{"formula": "orthorhombic Ba2TaAs3", "sg": "Pnma", "case": "spin-unpolarized", "xc": "r2SCAN+rVV10", "calculated minimum direct energy gap [eV]": 0.87}
{"formula": "LaBiAl2O6", "sg": "Cmc21", "xc": "HSE", "calculated minimum direct energy gap [eV]": 5.43}
{"formula": "tetragonal BeSiN2 (beryllium silicon nitride)", "sg": "P-4m2", "xc": "HSE", "calculated minimum direct energy gap [eV]": 4.92}
{"formula": "Cr2TiO8", "sg": "C2/m", "xc": "HSE", "calculated minimum direct energy gap [eV]": 2.80}
{"formula": "cubic Ag3SO4", "sg": "Fm-3m", "xc": "r²SCAN", "calculated minimum direct energy gap [eV]": 3.05}
{"formula": "rhombohedral Sb2O3(SO4)2", "sg": "R32", "xc": "HSE", "calculated minimum direct energy gap [eV]": 4.18, "calculated Eg (with SOC) [eV]": 4.15}
{"formula": "sulvanite-type copper tantalum sulfide", "sg": "P-43m", "measured": "band gap = 2.83 eV (powder, optical spectroscopy)", "xc": "HSE", "calculated minimum direct energy gap [eV]": 3.44, "calculated Eg (with SOC) [eV]": 2.89}
{"formula": "Co3Si4O10Cl2", "sg": "C2/m", "xc": "r2SCAN+U+rVV10", "calculated minimum direct energy gap [eV]": 3.03}
{"formula": "monoclinic Na2HfO3 (sodium hafnate)", "sg": "C2/m", "xc": "HSE", "calculated minimum direct energy gap [eV]": 6.38}
{"formula": "AgCuHgGeS4", "sg": "I-4", "xc": "HSE", "calculated minimum direct energy gap [eV]": 1.11, "volumetric mass density [g/cm3]": 5.49, "ΔE vs. competing phases [meV per atom]": 11}
{"formula": "orthorhombic GeS2 (germanium(IV) sulfide)", "sg": "Fdd2", "measured": "density = 3.01 g/cm³ (orthorhombic); GeS2 (amorphous, glass): optical gap = 3.2 eV (approximate)", "xc": "HSE", "calculated minimum direct energy gap [eV]": 3.60, "calculated Eg (with SOC) [eV]": 3.54, "volumetric mass density [g/cm3]": 2.62, "ΔE vs. competing phases [meV per atom]": 5}
{"formula": "tetragonal HgInGaSnP4", "sg": "I-4", "xc": "r2SCAN+rVV10", "calculated minimum direct energy gap [eV]": 0.80}
{"formula": "trigonal Ca2MnZr3O9", "sg": "P-3", "xc": "HSE", "calculated minimum direct energy gap [eV]": 4.90}
{"formula": "orthorhombic BaHoCuTe3", "sg": "Cmcm", "xc": "HSE", "remark": "4f levels left out", "calculated minimum direct energy gap [eV]": 1.49, "calculated Eg (with SOC) [eV]": 0.99}
{"formula": "NaWSiBP4", "sg": "R3m", "xc": "HSE", "calculated minimum direct energy gap [eV]": 1.10}
{"formula": "SnGeP4N8", "sg": "Pc", "xc": "HSE", "calculated minimum direct energy gap [eV]": 3.85, "calculated Eg (with SOC) [eV]": 3.69}